Computed values

[GGA-PBEsol] zincblende SiGe (F-43m), ε_biax = +1% in the (001) plane, all other strains zero: mean nearest-neighbor separation = 2.414 angstrom, smallest first-neighbour distance of germanium = 2.414 angstrom, longest Ge bond length in the first coordination shell = 2.414 angstrom
[HSE06@PBE] rosiaite-type SrSb2O6, uniaxially strained by -3% along [0001], zero transverse strain: calculated direct band gap = 4.955 eV
[r²SCAN] Ag1 O2 Sb1 (P4mm): calculated direct band gap = 1.292 eV
[GGA-PBEsol] C40 MoSi2 (remark: doubtful: the gap is so narrow that the bands may be crossed or inverted): calculated energy gap = 0.04 eV
[rev-vdW-DF2] h-BN (P63/mmc), +1% uniaxial strain along [11-20]: strain energy E_s = 2.257 meV/atom, uniaxial stress (+ tensile, − compressive) = 8.128 GPa
[r²SCAN] I6 K1 Pb2 Tl1 (P4/mmm) (remark: doubtful: it includes the strain energy of another functional's geometry): E_form = -0.96 eV per atom
[GGA-PBE] Ni1 Pd1 (R-3m): magnetization M = 0.52 μ_B/atom
[GGA-PBEsol] Pd1 Pt1 Si2 (Pmn21), [100] axis strained uniaxially by +0.5%: mean atomic volume = 14.7 Å³/atom
[GGA-PBEsol] Au1 Rb1 Se1 (Cmcm), +3% biaxial strain parallel to (001): cell length a = 6.964 angstrom, unit-cell edge length b = 8.609 angstrom, cell length c = 6.633 angstrom, crystal density = 6.036 g/cm^3, mean nearest-neighbor separation = 2.785 angstrom, smallest first-neighbour distance of rubidium = 3.507 angstrom [expt.: Au1 Rb1 Se1 (Cmcm): a = 6.782, b = 8.332, c = 6.744 Å (diffraction, on the paper's own axes)]
[GGA-PBEsol] C1 Si1 Sn2 (P3m1), uniaxially strained by +2.4% along [0001], zero transverse strain: density of states N(E) averaged over approximately E_F ± 0.2 eV = 0.212 states/eV per atom, average v_F = 4.247 10⁵ m/s, strain energy E_s = 6.604 meV/atom, uniaxial stress (+ tensile, − compressive) = 4.043 GPa
[PET-OMat-S (machine-learned potential)] Ir2 Ni1 Si6 (P-3m1): G_VRH = 35.35 GPa, Young's modulus (Voigt–Reuss–Hill average) = 98.98 GPa, C11 = 205.7 GPa, C12 = 131.8 GPa, C13 = 148.6 GPa, C33 = 222.9 GPa
[PET-OMat-S+D3(BJ) (machine-learned potential)] S1 Se7 Sn1 Zr3 (P3m1): mean atomic volume = 24.4 Å³/atom
[GGA-PBE] Cd6 S1 Te6 Zn1 (Cm), +0.5% biaxial strain parallel to (100): harmonic average of the effective mass of holes over crystal directions = 0.161 m0
[optB88-vdW] Al1 Ga1 O3 (Cm), ε_biax = +2% in the (001) plane, all other strains zero: calculated direct band gap = 3.013 eV [expt.: Al1 Ga1 O3 (alloy, R-3c): band gap 6.45 eV (film, XPS energy-loss onset)]
[LAK] Al2 B3 Ga1 Sb6 (P3m1): mean atomic volume = 24.6 Å³/atom
[PET-OMat-S (machine-learned potential)] face-centered cubic Ru: mean atomic volume = 13.8 Å³/atom [expt.: Ru (P63/mmc): volume 13.55 Å³/atom (diffraction)]